{"compound": "alpha-Bi2SeO5", "space_group": "#39", "system": "uniaxially strained by +1% along [001]", "method": "optB88-vdW", "calculated smallest direct gap [eV]": 2.847}
{"compound": "SbNbS4", "space_group": "#65", "method": "r²SCAN", "density of states within about 0.2 eV of the Fermi level [states/eV per atom]": 0.256}
{"compound": "Zn4SnSiO8", "space_group": "#10", "method": "GGA-PBE", "formation energy [eV/atom]": -1.6}
{"compound": "Sn2AsBr", "space_group": "#31", "system": "under biaxial strain of +2% in the (010) plane", "method": "rev-vdW-DF2", "remark": "doubtful", "mean electron effective mass [m_e]": 0.22}
{"compound": "Pb2TiZrO6", "space_group": "P4/mmm", "method": "r²SCAN", "volume [Å³/atom]": 13}
{"compound": "TaZrN2", "space_group": "#174", "method": "PET-OMAD-S (machine-learned potential)", "shear modulus (Hill average) [GPa]": 151.9, "Young's modulus (Hill average) [GPa]": 380.6, "elastic constant C11 [GPa]": 425.3, "elastic constant C12 [GPa]": 175.5, "elastic constant C13 [GPa]": 140.3, "elastic constant C33 [GPa]": 555.8}
{"compound": "SrTiO3", "space_group": "#38", "system": "uniaxially strained by -3% along [001]", "experiment": "unstrained SrTiO3 (Pm-3m): volume = 11.91 Å³/atom (diffraction)", "method": "r²SCAN", "volume [Å³/atom]": 12}
{"compound": "NbWCo4", "space_group": "#216", "method": "WC", "density of states within about 0.2 eV of the Fermi level [states/eV per atom]": 1.705, "largest spin moment on one atom [μB]": 0.000}